Simulation summary

## As4HfNi3PdTi2 (Pm)
DFT (r2SCAN) results
V/N: 15 Å³/atom

## Ca2Pt2Sn (C2/c)
DFT (r2SCAN) results
V/N: 23 Å³/atom

## Fe5PtRh4 (P4/mmm)
DFT (r2SCAN) results
V/N: 14 Å³/atom

## RbSeTeU (R3m)
r2SCAN+rVV10 results
V/N: 36 Å³/atom

## Li2RhGa (F-43m)
DFT (r2SCAN) results
V/N: 13 Å³/atom
experiment: volume = 13.72 Å³/atom (diffraction)

## La3NiRh (C2/m)
DFT (r2SCAN) results
V/N: 29 Å³/atom

## KPuSnTe3 (P21/m)
r2SCAN+rVV10 results
V/N: 38 Å³/atom

## BCo6P (C2)
DFT (r2SCAN) results
V/N: 10 Å³/atom

## Pd5SbSe (P4/mmm)
DFT (r2SCAN) results
V/N: 17 Å³/atom

## La3Mg3Ni2 (C2/m)
DFT (r2SCAN) results
V/N: 25 Å³/atom

## CrMnRu4 (Amm2)
DFT (r2SCAN) results
V/N: 13 Å³/atom

## Mg14NiZn (Amm2)
DFT (r2SCAN) results
V/N: 21 Å³/atom